Computed values

triclinic C₂₂H₁₂S₄ (#2); HSE06+D3; calculated Eg (direct): 2.453 eV
triclinic C₂₂H₁₂Se₄ (#2), at the lattice parameters of C₂₂H₁₂S₄; DFT-LDA; calculated Eg (direct): 1.482 eV
WMoS4 (P-6m2); HSE12s; calculated Eg (direct): 1.816 eV; vs measured: WMoS4 (alloy, P63/mmc): smallest direct gap 1.85 eV (photoluminescence)
tetragonal BaMgBiF (#129); hybrid DFT (HSE06); calculated Eg (direct): 1.521 eV; vs measured: band gap 0.9 eV (LaOAgS-type (1111) tetragonal, powder, diffuse reflectance)
monoclinic Cd₅ZnS₂Te₄ (#8), (001) in-plane biaxial strain of -1.5%; DFT (r2SCAN); calculated Eg (direct): 0.941 eV
InB3N2P2, sheet; GW (G₀W₀@r²SCAN); calculated Eg (direct): 3.007 eV
trigonal SnZnSSe (#156), (0001) in-plane biaxial strain of +3%; hybrid DFT (HSE06); calculated Eg (direct): 1.210 eV; hole effective mass (harmonic mean over directions): 0.406 m0
CsRbNiH4 (I-4m2); B1WC; calculated Eg (direct): 2.841 eV